Simulation summary

r2SCAN gives Ag$_2$Mg$_3$PdY$_3$ [No. 189] a reflectance (λ = 450 nm) of 48 %, a reflectance (λ = 550 nm) of 66 %, a reflectance (λ = 633 nm) of 67 % and a reflectance (λ = 650 nm) of 67 %. r2SCAN+U+rVV10 predicts that Cl$_5$In$_2$LiMn [No. 36] has a nearest-neighbour Li–Cl distance of 2.31 Å, a nearest-neighbour Mn–Cl distance of 2.52 Å and a nearest-neighbour In–Cl distance of 2.98 Å. r2SCAN gives Sr$_2$CmRuO$_6$ [No. 14] an effective valence band density of states (300 K) of 2.6e+19 cm⁻³, an energy separation to the next valence band of the same spin of 0.00 eV and a depth of the opposite-spin valence-band top below the VBM of 0.34 eV. r2SCAN predicts that GaLi$_4$O$_6$Sb [No. 5] has a calculated E$_g$^dir of 4.69 eV and a calculated fundamental gap including spin–orbit effects of 4.54 eV. r2SCAN predicts that Au$_2$CaSn [No. 194] has a rigidity modulus of 26.1 GPa, a Young's modulus of elasticity of 70.0 GPa, a Poisson ratio (ν) of 0.34, a calculated density of 10.2 g/cm3, a bulk modulus under hydrostatic loading of 73.2 GPa and a universal anisotropy index A^U of 0.15. r2SCAN gives Al$_3$Mn$_2$ [No. 213] a rigidity modulus of 61.6 GPa, a Young's modulus of elasticity of 149 GPa, a Poisson ratio (ν) of 0.21, a calculated density of 4.54 g/cm3, a bulk modulus under hydrostatic loading of 84.2 GPa and a universal anisotropy index A^U of 0.13. r2SCAN predicts that Ca$_2$FO$_6$Ta$_2$ [No. 227] has a formation energy from the elements of -3.31 eV per atom. r2SCAN+U predicts that CoFeLaO$_6$Sr [No. 8] has a number of electrons in occupied 3d states per Fe atom of 5.6, a band center ε_3d − E$_{VBM}$ of occupied Fe states of -6.09 eV, a number of electrons in occupied 2p states per O atom of 5.0 and a band center ε_2p − E$_{VBM}$ of occupied O states of -2.80 eV. r2SCAN predicts that Co$_6$Fe$_5$Ir [No. 65] has a magnetic moment of 2.24 μ_B/atom. r2SCAN+U+rVV10 predicts that F$_{11}$NiRh$_2$ [No. 45] has a magnetic moment of 0.36 μ_B/atom. r2SCAN+rVV10 predicts that C$_3$H$_4$KN$_3$OS$_3$ [No. 2] has a volume of 13.6 Å³/atom. Experimentally, it has a volume of 14.16 Å³/atom (299 K, diffraction). r2SCAN+rVV10 gives BCa$_2$Ir [No. 160] a wavelength of the reflectance dip of 520 nm and a reflectivity at the dip wavelength of 30 %.